DFT results

Li3SSe3Ta (space group R3m); LDA; atomic volume: 27 Å^3/atom
MoSi8W3 (space group Cmmm); PBEsol; atomic volume: 13 Å^3/atom
Sb2Te3 (space group R-3m); LDA; atomic volume: 31 Å^3/atom
CsKSeTe (space group P3m1), ε_[11-20] = -1.2%, uniaxial; LDA; atomic volume: 39 Å^3/atom
C8H4N2 (space group P21/c), pressurized to 4.5 GPa; r2SCAN+D3(BJ); atomic volume: 9 Å^3/atom; vs experiment: C8H4N2 (P21/c) at ambient pressure: volume 11.77 Å³/atom (293 K, diffraction)
OZr3 (space group P6322), (11-20) in-plane biaxial strain of -1.5%; PET-MAD-S 1.6 (machine-learned potential); atomic volume: 18 Å^3/atom; vs experiment: unstrained OZr3 (R-3c): volume 17.83 Å³/atom (diffraction)
BaAl2ZrO6 (space group P21/c), at 5 GPa; rigid-ion Morse (force field); atomic volume: 13 Å^3/atom
Ge2HgS2Te (space group P-3m1), pressurized to 3 GPa; AM05; atomic volume: 21 Å^3/atom